Simulation summary

crystal; space group; method; remark; E_form [eV atom⁻¹]; observed
Zr3Nb2N5; R-3m, No. 166; PBEsol; -; -1.66; -
Sr2NiMoS6; Fm-3m; RPBE; doubtful: it includes the strain energy of another functional's geometry; -0.85; -
ZrTiC2; Pmmn; r2SCAN; doubtful: it includes the strain energy of another functional's geometry; -0.98; -
wurtzite magnesium telluride; -; PET-OMat-S (machine-learned potential); -; -0.88; formation enthalpy -208 kJ/mol, or -1.08 eV/atom (powder, tabulated experimental enthalpy)
ZnZrH6; R-3m; PBEsol; -; -0.04; -
TiSiO4 (titanium orthosilicate); P21, No. 4; PBEsol; -; -2.93; -
YLuF6; P2/m; PBEsol; -; -4.05; -
MoReTe4; P-6m2, No. 187; PBE; doubtful: it includes the strain energy of another functional's geometry; -0.02; -
In3Al3PAs5; P3m1, No. 156; PBE+D3; doubtful: it includes the strain energy of another functional's geometry; -0.34; -
GdRh3Si7; R-3c; PBE+U; -; -0.67; -
HfGeSiN4; Pm, No. 6; MACE-MPA-0 (machine-learned potential); -; -0.85; -
Re3As2S3; P-62m, No. 189; PET-OMAD-S (machine-learned potential); -; 0.13; -
monoclinic cesium hydrogen sulfate; -; LAK; doubtful: it includes the strain energy of another functional's geometry; -1.74; formation enthalpy -274 kcal/mol (298 K)
Mg5ZnO6; Amm2, No. 38; PBEsol; -; -2.49; -
TaVO5; Pm, No. 6; PBE; -; -2.47; -
Lu2FeAl3; R-3m, No. 166; LDA; doubtful: it includes the strain energy of another functional's geometry; -0.40; -